Simulation summary

Within hybrid DFT (HSE06), vanadium at the Al position in AlWO4 [No. 12] (substituted fraction x = 1/8) is found to have a calculated max. energy gap near EF of 2.092 eV, a calculated energy gap between occupied and unoccupied states of 2.092 eV, a total spin magnetic moment of the cell of 2 μ_B and a largest single-site spin moment (m_max) of 1.643 μ_B.
Experiment gives undoped Rb2TeCl6 (Fm-3m) an optical gap of 2.38 eV (300 K, diffuse reflectance). Within DFT (r2SCAN), a Ga_Te center in Rb2TeCl6 [No. 87] (substituted fraction x = 1/4) is found to have a calculated max. energy gap near EF of 2.915 eV and a calculated energy gap between occupied and unoccupied states of 0.000 eV.
AlGa2BAs4 [No. 8] was studied in DFT (LDA), where its calculated max. energy gap near EF equals 0.551 eV and its calculated energy gap between occupied and unoccupied states equals 0.551 eV.
HgCd3Se2Te2 [No. 38] was studied in hybrid DFT (HSE06), where its calculated max. energy gap near EF equals 0.820 eV and its calculated energy gap between occupied and unoccupied states equals 0.820 eV.